Calculated properties

| Compound | Space group | System | Theory | Remark | Result | observed |
|---|---|---|---|---|---|---|
| Be4P6N12S | P1 | - | r2SCAN | - | E_form -0.79 eV/atom | - |
| Cs2CuI3 | Cmcm | - | HSE06 | - | computed electronic band gap 3.79 eV | - |
| manganese carbodiimide | R-3m | - | r2SCAN | - | largest site-resolved magnetic moment 4.19 μB; saturation magnetic polarisation Js 0.00 T; energy by which FM order is favored over the best competing order -65 meV per magnetic atom | - |
| Si: silicon with 1 In and 2 Si added, in charge state +2, structure e18f11 | - | - | Our DFT code (PBEsol) | - | net change in energy since the start 0.06 eV | - |
| perovskite KMgF3 | Pm-3m | - | GW (G0W0 from r2SCAN) | - | computed electronic band gap 12.42 eV | - |
| Tl knocked out of GaAs at +2% strain | - | - | VASP (LDA) | - | threshold energy for atomic displacement 10.7 eV; incident-electron energy threshold for knock-on damage 620 keV; energy stored in the Frenkel pair 4.93 eV; pair relaxation volume ΔV_rel 0.199 Å³ | - |
| cubic perovskite CsCaF3 | Pm-3m | - | r2SCAN | - | atomic volume 18.4 A^3/atom | - |
| WC/2.2 nm HfO2/0.4 nm SiO2 gate stack with 1 N in the O layer and 3 Pt in the contact atomic layer | - | - | Our DFT code (LDA) | - | threshold voltage (Vt) 0.631 V; log10 of the gate leakage current density -5.93 A/cm²; sheet carrier concentration in the channel 1.33 10¹²/cm²; effective work function 4.83 eV; work of separation (WoS) 4.27 J m⁻² | - |
| YAgTe2 | P-421m | - | HSE06 | - | computed electronic band gap 1.46 eV | - |
| Ra3Rh4Pb4 | I4/mmm | - | PBE | - | atomic volume 30.3 A^3/atom | - |
| BaGa2Si2 | I4/mmm | (103) surface | r2SCAN | - | E_surf 0.35 J m⁻² | - |
| KSiBO4 | P63 | - | r2SCAN | - | density 2.89 g/cm³; decomposition energy ΔEd (compound minus competing phases) 26 meV per atom; cohesive energy of the solid 6.01 eV/atom | - |
| Pt5ZnP | P4/mmm | - | r2SCAN | - | computed electronic band gap 0.00 eV | - |
| ZrNF | P21/c | - | r2SCAN | - | E_form -2.84 eV/atom | - |
| Zr2CdC | P63/mmc | - | r2SCAN+rVV10 | - | density 7.01 g/cm³; cohesive energy of the solid 5.89 eV/atom; total density of states (TDOS) at EF 0.532 per eV per atom | - |
| CoBe2Al3 | C2/m | - | r2SCAN | - | density 3.76 g/cm³; decomposition energy ΔEd (compound minus competing phases) 113 meV per atom; cohesive energy of the solid 4.03 eV/atom; total density of states (TDOS) at EF 0.32 per eV per atom | - |
| K2BiTaO6 | Fm-3m | (210) surface | r2SCAN+rVV10 | - | E_surf 1.03 J m⁻² | - |
| zinc germanate | Imma | - | r2SCAN | - | E_form -1.73 eV/atom | - |
| MgZnO2 | P4/mmm | - | r2SCAN+rVV10 | - | net spin moment 0.00 μB per atom | - |
| Ca3Al2P4 | C2/c | - | HSE06 | - | computed minimum direct band gap 1.93 eV | - |
| Ba12Ni7 | R-3m | - | r2SCAN | the magnetic order is undecided | largest site-resolved magnetic moment 0.68 μB; saturation magnetic polarisation Js 0.06 T; absolute value of the spin polarization at EF 0.0 %; energy by which FM order is favored over the best competing order 2 meV per magnetic atom | - |
| SrTa2O6 | P-31m | - | r2SCAN | - | atomic volume 14.4 A^3/atom | SrTa2O6 (Pnma): volume 13.12 Å³/atom (diffraction) |
| Rb2SnOF4 | P4/mmm | - | r2SCAN+rVV10 | - | E_form -2.79 eV/atom | - |
| gallium antimonate | Cmmm | - | r2SCAN+rVV10 | - | density 6.62 g/cm³; cohesive energy of the solid 4.74 eV/atom | GaSbO4 (tetragonal, P42/mnm): density 6.57 g/cm³ |